PET-MAD-S 1.6 (machine-learned potential) run on Hf2NbAg (P4/mmm) finished: energy of formation = 0.0 eV/atom
HSE run on CdGa4Sb4Te (R3m), on the lattice of CdGa4Sb4Se finished: calculated smallest direct gap = 0.876 eV; vs lab value: unstrained CdGa4Sb4Te (alloy, F-43m): band gap = 0.8 eV (300 K, handbook value)
PBEsol+U run on CrFeF6 (R-3) (remark: not the ground state; doubtful: it includes the strain energy of another functional's geometry) finished: energy of mixing from CrF3 and FeF3 in the R-3c structure = -6.126 meV/atom
HSE06+D3 run on I4 Rb1 S1 Ta1 (C2) finished: lowest optical phonon at the zone centre (negative if imaginary) = 37.12 cm⁻¹
MACE-MPA-0 (machine-learned potential) run on Al2 Si1 Ti1 (I-4m2) (remark: without LO-TO splitting) finished: top optical phonon = 331 cm-1
HSE run on Cd3 Mg1 Se1 Te3 (R3m), shear strain of +1.2% between the [11-20] and [0001] directions finished: lowest optical phonon at the zone centre (negative if imaginary) = 25.54 cm⁻¹
HSE12s run on Ru2NiAl3 (P-3m1), at 7.5 GPa finished: lowest optical phonon at the zone centre (negative if imaginary) = 220.9 cm⁻¹
GGA-PBEsol run on Pd1 Pt3 (I4/mmm) finished: density of states within about 0.2 eV of the Fermi level = 1.794 states/eV per atom, mean Fermi velocity = 3.208 10⁵ m/s
PET-MAD-S 1.6+D3(BJ) (machine-learned potential) run on In1 O6 Sc1 Zn3 (R3m) finished: elastic constant C44 = 44.88 GPa, Poisson's ratio (Hill average) = 0.356, longitudinal speed of sound in a polycrystal = 6.312 km/s, transverse speed of sound in a polycrystal = 2.987 km/s, elastic Debye temperature = 432.7 K
r²SCAN+D3(BJ) run on Br2 Cl1 Nb1 O1 (C2) finished: calculated smallest direct gap = 2.359 eV
GGA-PBEsol run on Pd2B (P63/mmc) finished: density of states within about 0.2 eV of the Fermi level = 0.551 states/eV per atom
PBEsol+U run on BaSr2CoSi2O8 (P-3m1) finished: hole mass (harmonic mean over directions) = 3.185 m_e, largest spin moment on one atom = 2.736 μB